adsorbed layer of SiH on Si-terminated MnP-type RhSi(011), indexed with b < a < c, 1.58 nm² cell by rev-vdW-DF2 => work function (13.3 per nm²) 4.54 eV, mean Bader charge per adsorbate (13.3 per nm²) 0.14 e
transfer of one CH3CH(CH2)CH3 group from adsorbed Al(CH3CH(CH2)CH3)2(acac) to the Al/Ni-terminated NiAl(110) surface to leave adsorbed Al(CH3CH(CH2)CH3)(acac), acac: acetylacetonate by r2SCAN+rVV10//rev-vdW-DF2 (remark: the same calculation in rev-vdW-DF2 missed its lab check) => activation barrier from the adsorbed reactant 0.80 eV, energy of the transition state relative to the gas-phase reactant -0.66 eV
isolated neutral Mn–Ga diatomic system, lowest electronic state found, positive if the Ga end is positive by scalar-relativistic r2SCAN => dipole moment (0.25 Å apart) 0.99 D, dipole moment (0.3 Å apart) -1.93 D, dipole moment (0.35 Å apart) -1.89 D, dipole moment (0.4 Å apart) -2.58 D, dipole moment (0.45 Å apart) -3.17 D, dipole moment (0.5 Å apart) -3.71 D
amorphous InGaZnO4 of low density (5.53 g/cm³), In atom (bonded to 6 O; 3.24 Å from the defect) at interstitial H (charge -1; as a hydroxyl; nearest metals Zn at 2.4 Å, Zn at 2.5 Å, Zn at 2.7 Å, In at 3.2 Å and Ga at 3.3 Å) by r2SCAN meta-GGA (remark: not checked against measurements; a learned potential made the glass; it may ionize in a larger cell; metals trap two of the electrons, and in HSE06 such forms are almost never as stable as charge +1; includes a lasting rearrangement of the glass; without the cell's charged background, about 0.2 eV higher per unit of positive charge; with the core hole its sign may differ) => initial-state In 1s binding-energy shift (relative to its element's mean in the defect-free film) -0.07 eV, initial-state In 1s binding-energy shift (relative to the same atom without the defect) -0.07 eV
Co(0001) surface with a monolayer of hydrogen adsorbed at fcc hollow sites, surface Co atom (bonded to 3 H and 9 Co; level with the surface's top heavy atom; one of 16 alike) by r2SCAN+rVV10 => bond length Co-H 1.70 Å, shortest bond length Co-Co 2.44 Å, longest bond length Co-Co 2.46 Å
C15 Pt2La by r2SCAN meta-GGA => lattice constant a 7.822 Å; vs measured: a = 7.781 Å (diffraction)
gas-phase ion-pair formation e⁻ + SnCl(NMe2)2 → SnCl(NMe2)⁺ + NMe2⁻ + e⁻ by ωB97M-V//ωB97X-D3(BJ) (remark: not checked against measurements; a structure keeps a stray imaginary mode) => thermochemical threshold energy at 0 K 8.03 eV
clean Cu(111) single-crystal surface, ordered monolayer of the sulfonic acid C6H6O3S (R-SO3H → RSO3* + ½ H2, R = phenyl), 5.21 molecules per nm², 2 per cell by BEEF-vdW on rev-vdW-DF2 geometries (remark: not checked against measurements) => reaction energy per molecule (from the uncoated surface and the gas, negative if favourable) -0.03 eV, work function of the uncoated surface 4.99 eV
the reaction MoOCl4* → MoOCl3* + Cl* on Mo(110) precovered with 7.1 CH3 per nm², 1.12 nm² cell by harmonic transition-state theory on r2SCAN+rVV10//rev-vdW-DF2 (remark: the same calculation in rev-vdW-DF2 missed its lab check on clean surfaces' barriers; the barrier may be too high, as the path starts above the reactants' lowest state; the layer rearranges into a higher form than its reference, and a lower one may exist; may be too fast, as any rise to the separated fragments isn't counted) => log10 of the reaction probability per collision from the gas (300 °C, if the layer doesn't block it) 0.0
otherwise hydrogen-covered silicon (001)-(2×1) surface, reaction SiCl3* + H* → SiCl2* + HCl(g) (elimination from an adsorbed fragment; the group's Cl leaves with the other site's H, and its Si atom bonds to that site) at neighbouring atoms of two dimers in one row (Ge-SiCl3 and Ge-H), 2.36 nm² cell by RPBE//r2SCAN+rVV10 (remark: not checked against measurements) => reaction energy (to the separated products) 1.31 eV, reaction energy (to the adsorbed products, before desorption) 1.49 eV, desorption energy of the gaseous product -0.18 eV
the reactant complex of the gas-phase reaction Al(CH3CH(CH3)O)(CH3)2 + SiH3OH → Al(CH3CH(CH3)O)(OSiH3)(CH3) + CH4, singlet; second reactant: a molecular model of a lone silanol, in its smallest model; surface modeled: silica by ωB97X-D3(BJ) => entropy at 298 K and 1 bar relative to the separated reactants -200.1 J/(mol K), O-Si distance (additional bond between the two reactants) 1.93 Å, O-Si Mayer bond order (additional bond between the two reactants) 0.54, total Hirshfeld charge on the first reactant's atoms 0.03 e
dissociative ionization channel e⁻ + CHF2OCH3 → CHF2O⁺ + CH3 + 2e⁻ (gas phase, rearranged cation), parent molecule: difluoromethyl methyl ether by PBE0-D3(BJ)//ωB97X-D3(BJ) => thermochemical threshold energy at 0 K 11.13 eV